{"formula": "Ge4S2SeTe", "sg": "Pm", "case": "+2% biaxial strain parallel to (001)", "xc": "LDA (VWN)", "calculated minimum direct energy gap [eV]": 0.748}
{"formula": "rock-salt lead monoselenide", "sg": "Fm-3m", "xc": "GW (G0W0 from LDA)", "calculated minimum direct energy gap [eV]": 0.600, "experimental value": "smallest direct gap 0.29 eV (rocksalt, 300 K)"}
{"formula": "SiGe", "sg": "Imm2", "case": "-2.25% biaxial strain in the (100) plane, other dimensions held", "xc": "DFT-PBEsol", "calculated minimum direct energy gap [eV]": 0.835}
{"formula": "Zn3SSeTe", "sg": "P3m1", "xc": "HSE06@PBE", "calculated minimum direct energy gap [eV]": 1.119}
{"formula": "LiKO8I2", "sg": "R-3m", "xc": "DFT (LDA)", "calculated minimum direct energy gap [eV]": 2.011}
{"formula": "CaSr2TeO6", "sg": "C2/m", "xc": "DFT-PBEsol", "calculated minimum direct energy gap [eV]": 3.566}
{"formula": "tetragonal silicon(IV) sulfide", "sg": "I-42d", "case": "uniaxial strain ε = -1.5% along [100]", "xc": "DFT-PBE", "calculated minimum direct energy gap [eV]": 3.109}
{"formula": "In4SeS3", "sg": "Pm", "xc": "DFT-PBE", "remark": "doubtful: it relaxed to a cell whose proportions differ from the given one's by over 8%", "calculated minimum direct energy gap [eV]": 1.629}
{"formula": "AlGaO3", "sg": "R-3", "case": "+1.6% biaxial strain parallel to (0001)", "xc": "HSE06@PBE", "calculated minimum direct energy gap [eV]": 5.171, "experimental value": "AlGaO3 (alloy, R-3c): band gap 6.45 eV (film, XPS energy-loss onset)"}
{"formula": "half-Heusler CoZrAs", "xc": "HSEsol", "calculated minimum direct energy gap [eV]": 2.650}
{"formula": "HfZr3O8", "sg": "Pmm2", "case": "+0.8% biaxial strain in the (100) plane", "xc": "HSE06@PBE", "calculated minimum direct energy gap [eV]": 6.217}
{"formula": "HfGeSi4N8", "sg": "R3m", "case": "-1% biaxial strain parallel to (10-10)", "xc": "DFT-r2SCAN", "calculated minimum direct energy gap [eV]": 2.098}